Simulation summary

1. MoNb2C (space group Cmcm): PET-OMat-S (machine-learned potential) cell volume per atom 14.2 Å^3/atom
2. cubic rubidium vanadium bromide (RbVBr$_6$) (space group F-43m, #216), uniaxial [001] strain of +3%: HSE06 hybrid DFT cell volume per atom 37.3 Å^3/atom
3. tetragonal Nb$_4$WMo$_3$ intermetallic (space group I4/mmm, #139), I4/mmm atomic arrangement with 50% mixed pairs: r2SCAN meta-GGA cell volume per atom 16.7 Å^3/atom
4. CoPd4Ni8 (space group C2/m): MACE-MPA-0 (machine-learned potential) cell volume per atom 12.4 Å^3/atom
5. rhombohedral cadmium mercury selenide (Cd$_5$Hg$_2$Se$_7$) (space group R3m, #160): PET-OMat-S (machine-learned potential) cell volume per atom 30.2 Å^3/atom
6. cinnabar-type mercury(II) selenide: DFT-LDA cell volume per atom 24.2 Å^3/atom [lab value: HgSe (F-43m): volume = 28.15 Å³/atom (diffraction)]
7. tetragonal MgCdSTe (space group I-4m2, #119), pressurized to 2 GPa: PET-OMat-S (machine-learned potential) cell volume per atom 23.1 Å^3/atom
8. B2 strontium monosulfide, pressurized to 3 GPa: SevenNet-l3i5 (machine-learned potential) cell volume per atom 23.5 Å^3/atom [lab value: SrS (Fm-3m) at ambient pressure: volume = 27.26 Å³/atom (diffraction)]
9. monoclinic thallium copper tin telluride (TlCuSnTe$_3$) (space group P2$_1$/m, #11): r2SCAN meta-GGA cell volume per atom 30.7 Å^3/atom
10. orthorhombic barium aluminum copper sulfide (BaAlCuS$_3$) (space group Cmcm, #63): r2SCAN meta-GGA cell volume per atom 20.1 Å^3/atom
11. tetragonal ruthenium monosilicide (space group P4/nmm, #129): TM cell volume per atom 13.0 Å^3/atom
12. hexagonal tantalum tungsten nitride (TaWN$_2$) (space group P-6m2, #187), (0001) biaxial strain, ε = -3.6%: DFT (PBEsol) cell volume per atom 9.8 Å^3/atom
13. La2RbTlO4 (space group No. 187): MACE-MPA-0 (machine-learned potential) cell volume per atom 19.9 Å^3/atom
14. tetragonal scandium aluminum indium silicide (Sc$_4$AlInSi$_4$) (space group P4/m, #83): r2SCAN+rVV10 cell volume per atom 17.9 Å^3/atom
15. Ti4ZrSe10 (space group P-3m1): r2SCAN+D3(BJ) cell volume per atom 22.5 Å^3/atom
16. cubic CdIrNiGa intermetallic (space group F-43m, #216): HSEsol cell volume per atom 14.2 Å^3/atom
17. monoclinic tungsten aluminum selenide (WAlSe$_4$) (space group C2/m, #12): r2SCAN meta-GGA cell volume per atom 21.8 Å^3/atom
18. hexagonal tungstia (space group P6/mmm, #191): HISS cell volume per atom 10.3 Å^3/atom [lab value: WO3 (P21/c): volume = 13.24 Å³/atom (diffraction)]
19. orthorhombic AlIn$_3$SbP$_2$As (space group Ima2, #46), (001) biaxial strain, ε = -1%: r2SCAN meta-GGA cell volume per atom 26.9 Å^3/atom
20. orthorhombic AlGa$_3$P$_2$As$_2$ (space group Fmm2, #42), (100) biaxial strain, ε = +1%: GFN1-xTB (tight binding) cell volume per atom 23.0 Å^3/atom
21. trigonal Al$_3$Ti$_9$C$_2$N (space group P-3m1, #164), (10-10) biaxial strain, ε = -1.2%: MACE-MPA-0 (machine-learned potential) cell volume per atom 14.0 Å^3/atom
22. orthorhombic tantalum vanadium silicide (TaV$_2$Si$_6$) (space group C222, #21), pressurized to 2.5 GPa: SG4 cell volume per atom 13.0 Å^3/atom
23. tetragonal Ba$_2$Pt$_3$AgSn$_4$ intermetallic (space group P-4m2, #115): HSE06 hybrid DFT cell volume per atom 24.6 Å^3/atom
24. trigonal Mn$_3$NbIn$_8$ intermetallic (space group P3m1, #156), pressurized to 10 GPa: MACE-MPA-0 (machine-learned potential) cell volume per atom 19.8 Å^3/atom
25. cubic silicon(IV) chloride (space group I-43m, #217), pressurized to 2 GPa: r2SCAN+D3(BJ) cell volume per atom 27.0 Å^3/atom
26. orthorhombic hafnium aluminum germanide (HfAlGe) (space group Cmcm, #63): DFT (PBEsol) cell volume per atom 17.4 Å^3/atom
27. trigonal RhSrO$_6$Br (space group P312, #149): HSE06 hybrid DFT cell volume per atom 13.2 Å^3/atom
28. Ru2TaVO8 (space group Imm2), -1.2% biaxial strain in the (010) plane: PET-MAD-S 1.6 (machine-learned potential) cell volume per atom 10.4 Å^3/atom
29. trigonal MnSrTeO$_6$ (space group P312, #149): DFT (PBEsol) cell volume per atom 13.4 Å^3/atom
30. monoclinic strontium vanadium molybdenum oxide (SrV$_2$MoO$_8$) (space group C2/m, #12), (010) biaxial strain, ε = -1.5%: DFT (PBEsol) cell volume per atom 14.5 Å^3/atom
31. tetragonal Ir$_5$Sn$_2$ intermetallic (space group P4/mmm, #123): HSE06 hybrid DFT cell volume per atom 16.8 Å^3/atom
32. Ga2ScAl3N4P2 (space group Cm): N12 cell volume per atom 13.9 Å^3/atom